Formula, Symmetry, Case, Theory, Result, experiment
tetragonal Ba3Ti2S6, "I4/mmm, tetragonal", -, PBEsol, lattice constant a 4.719 Å; lattice constant c 24.25 Å; density 4.304 g/cm³; mean distance to the nearest neighbour 2.556 Å, -
orthorhombic In3AlAs4, "Pmm2, orthorhombic", -, HSE06, lattice constant a 4.239 Å; lattice constant b 8.487 Å; lattice constant c 5.992 Å; density 5.170 g/cm³; mean distance to the nearest neighbour 2.552 Å; mean distance from As to its 4 nearest neighbours 2.598 Å, -
monoclinic Cs2K3NaH4F2, "C2, monoclinic", +1.5% biaxial strain in the (001) plane, r2SCAN, lattice constant a 6.633 Å; lattice constant b 13.71 Å; lattice constant c 6.451 Å; density 2.611 g/cm³; mean distance to the nearest neighbour 2.573 Å; shortest distance from Na to its first shell of neighbours 2.305 Å, -
hexagonal BaGeTeO6, "P-6c2, hexagonal", -, r2SCAN, lattice constant a 5.109 Å; lattice constant c 11.67 Å; density 5.459 g/cm³; mean distance to the nearest neighbour 1.998 Å, -
rhombohedral Ba2SSe, "R-3m, rhombohedral", -2.4% uniaxial strain along [0001], HSE06, lattice constant a 4.641 Å; lattice constant c 22.05 Å; density 4.672 g/cm³; mean distance to the nearest neighbour 3.232 Å; shortest distance from Ba to its first shell of neighbours 3.215 Å; longest distance from Ba to its first shell of neighbours 3.284 Å, -
rhombohedral Sb3Se2, "R-3m, rhombohedral", -3.6% biaxial strain in the (0001) plane, r2SCAN, lattice constant a 3.954 Å; lattice constant c 30.93 Å; density 6.223 g/cm³; mean distance to the nearest neighbour 2.838 Å; shortest distance from Se to its first shell of neighbours 2.837 Å; strain normal to the (0001) plane 5.454 %, -
pyrite-type SiN2, -, +1% uniaxial strain along [111], r2SCAN, lattice constant a 4.453 Å; density 4.221 g/cm³; mean distance to the nearest neighbour 1.615 Å; shortest distance from N to its first shell of neighbours 1.474 Å; longest distance from N to its first shell of neighbours 1.478 Å; mean transverse strain -0.075 %, unstrained SiN2 (Pa-3): a = 4.437 Å
cubic ZrPtGe, "F-43m, cubic", -, r2SCAN, lattice constant a 6.170 Å; density 10.15 g/cm³; mean distance to the nearest neighbour 2.672 Å; shortest distance from Zr to its first shell of neighbours 2.672 Å; longest distance from Zr to its first shell of neighbours 2.672 Å, -